Computed values

| compound | space group | case | theory | remark | ΔH_f [eV atom⁻¹] | experimental value |
|---|---|---|---|---|---|---|
| Ni3Cl5Br | Cm | two-dimensional structure, 1L nanosheet | rev-vdW-DF2 | - | -0.68 | - |
| Bi2Sb2SeTe5 | Pm | - | PBE+D3(BJ) | - | -0.19 | - |
| sodium tetrathiophosphate | I-43m | - | DFT-PBEsol | - | -0.90 | - |
| Ta3NbS8 | - | two-dimensional structure | PET-OMat-S (machine-learned potential) | - | -1.06 | - |
| Bi5SbSe9 | - | two-dimensional structure | PET-OMat-S (machine-learned potential) | - | -0.36 | - |
| Ti2CO | R-3m | - | DFT-PBE | doubtful: it includes the strain energy of another functional's geometry | -1.86 | - |
| AlGa3Te2Se2 | - | sheet | vdW-DF2 | doubtful: it includes the strain energy of another functional's geometry | -0.40 | - |
| ZrTiSe4 | P2/m | two-dimensional structure, 1L nanosheet | DFT (LDA) | doubtful: it includes the strain energy of another functional's geometry | -1.16 | - |
| La2YNbO7 | Ama2 | - | WC | doubtful: it includes the strain energy of another functional's geometry | -3.45 | - |
| InGaN2 | Pmn21 | - | PET-MAD-S 1.6 (machine-learned potential) | - | -0.35 | - |
| rhombohedral BiI3 | R-3 | sheet, 1 layer | PBE+D3(BJ) | - | -0.72 | - |
| ZrTiTeSe3 | - | two-dimensional structure | DFT-PBE | - | -1.12 | - |
| Ta12SnGeSi2 | Fm-3 | - | PET-OMAD-S (machine-learned potential) | - | -0.23 | - |
| ScAlN2 | P-6m2 | - | PET-MAD-S 1.6 (machine-learned potential) | - | -1.67 | - |
| Co3Ge2S2 | R-3m | - | DFT-PBEsol | - | -0.36 | - |
| Fe4Pt5Ni7 | Cmm2 | - | DFT-PBE | doubtful: it includes the strain energy of another functional's geometry | -0.15 | - |
| InGaAsP | Pmn21 | - | DFT-PBEsol | - | -0.26 | - |
| Sb8Se6Te3S3 | - | two-dimensional structure | PBEsol+D3(BJ) | doubtful: it includes the strain energy of another functional's geometry | -0.11 | - |
| NaLi7HfO6 | P1 | - | DFT-PBEsol | - | -2.21 | - |
| CsAgO | I4/mmm | - | PBE+D3(BJ) | - | -0.87 | - |
| Nb2WCN2 | Amm2 | - | DFT-PBEsol | doubtful: it includes the strain energy of another functional's geometry | -1.05 | - |
| In3Ga3P5Sb | Pm | - | DFT-PBE | - | -0.23 | - |
| NbSiC2 | R3m | - | PET-OMat-S (machine-learned potential) | - | 0.13 | - |
| lautite (CuAsS) | - | - | DFT-PBEsol | - | -0.19 | formation enthalpy -64.11 kJ/mol, or -0.2215 eV/atom (298 K, EMF with Cu+ solid electrolyte) |